Simulation summary

We ran optB88-vdW on orthorhombic TiSnGe2O8 [Imm2, orthorhombic] and found that its theoretical band gap is 1.66 eV.
We ran vdW-DF3-opt2 on trigonal Li3YSc2S3Te3 [P31m, trigonal] ((10-10) in-plane biaxial strain of -0.8%) and found that its theoretical band gap is 1.16 eV.
We ran DSH+SOC on monoclinic Cs2KInBr2Cl2 [P2/m, monoclinic] and found that its theoretical band gap is 5.40 eV.
When rhombohedral ScGeSbTe4 [R3m, rhombohedral] ((0001) in-plane biaxial strain of +1.5%) is calculated with TM, the theoretical band gap is 0.00 eV.
When WTiSi2 [Imm2] is calculated with HISS, the theoretical band gap is 0.00 eV.
We ran HISS+SOC on trigonal NbMo2Se2Te4 [P3m1, trigonal] and found that its theoretical band gap is 0.00 eV.
We ran HSE12s on trigonal thallium tin selenide TlSnSe3 [P-31m, trigonal] and found that its theoretical band gap is 0.00 eV.
We ran DFT-r2SCAN on cubic yttrium oxyfluoride [F-43m, cubic] and found that its theoretical band gap is 6.31 eV. In experiments on YOF (R-3m), the band gap is 7.2 eV (powder).